Computed values

MgO, two-dimensional structure
functional: GGA-PBE
electron affinity: 1.57 eV

YP in Fm-3m
functional: GGA-PBE
density of states within about 0.2 eV of the Fermi level: 0.105 states/eV per atom

Ga3NO3 in No. 176, -0.5% equibiaxial strain in (0001)
functional: GFN1-xTB (tight binding)
volume: 14.0 Å³ per atom

Pb3STe2 in No. 139, -1.6% equibiaxial strain in (001)
functional: HSE03
calculated smallest direct gap: 0.443 eV

WBa2O5 in No. 62, constrained to the Sr2WO5 lattice
functional: HSE06@PBE
calculated band gap: 4.55 eV
experiment: unstrained WBa2O5 (Pnma): band gap = 3.9 eV (powder, UV-vis diffuse reflectance)

ferroelectric LiNbO3 in R3c, +1.5% biaxial strain in the (11-20) plane
functional: PET-OMat-S (machine-learned potential)
volume: 11.3 Å³ per atom
experiment: unstrained LiNbO3 (R3c): volume = 10.55 Å³/atom (diffraction)

Mo2W2BP in No. 4, ε_[100] = +1.5%, uniaxial
functional: optB88-vdW
density of states within about 0.4 eV of the Fermi level: 0.565 states/eV per atom

ordered Sr0.5Ca0.5CoO2 in No. 139, +1.5% biaxial strain in (110), no Poisson relaxation
functional: MACE-MPA-0 (machine-learned potential)
energy relative to the unstrained cell: 3.278 meV/atom
mean in-plane stress, positive in tension: 2.532 GPa

ZrSi3O8 in No. 6
functional: HSE
calculated band gap: 5.79 eV

ordered In0.5Ga0.25Al0.25As in No. 8
functional: r²SCAN
lattice constant a: 13.79 Å
lattice constant b: 4.155 Å
lattice constant c: 7.225 Å
density: 5.099 g/cm³
mean distance to the nearest neighbour: 2.502 Å
β of the conventional cell: 99.89 °

Hf2CN in R-3m, +3% uniaxial strain along [0001]
functional: vdW-DF-cx
density of states within about 0.2 eV of the Fermi level: 0.230 states/eV per atom
mean Fermi velocity: 9.011 10⁵ m/s

rock-salt TaC in Fm-3m, at 3 GPa
functional: PET-OMAD-S (machine-learned potential)
bulk modulus: 320 GPa
experiment: TaC (Fm-3m) at ambient pressure: bulk modulus = 330 GPa (298 K, isothermal)

FeBi2ScO6 in No. 146, +1% equibiaxial strain in (0001)
functional: PBE+U
hole mass (harmonic mean over directions): 1.676 m_e
largest spin moment on one atom: 4.239 μB

NbBiBa2O6 in No. 25
functional: GGA-PBE
remark: doubtful
mean electron mass: 2.72 electron masses

Hf3ZrO8 in P-4m2
functional: GGA-PBEsol
mean electron mass: 0.96 electron masses

La2PbS4 in I-42d
functional: GGA-PBE
hole mass (harmonic mean over directions): 0.899 m_e